[hybrid DFT (HSE06)] SnCdTl₂Se₄ (I4̄2m), on the r2SCAN+rVV10 structure: calculated band gap = 1.1 eV; vs observed: band gap = 1.39 eV (optical)
[MS2] pyrophanite (TiMnO₃) (R3̄): lattice constant a = 5.110 Å, lattice constant c = 14.212 Å; vs observed: a = 5.139, c = 14.286 Å (powder)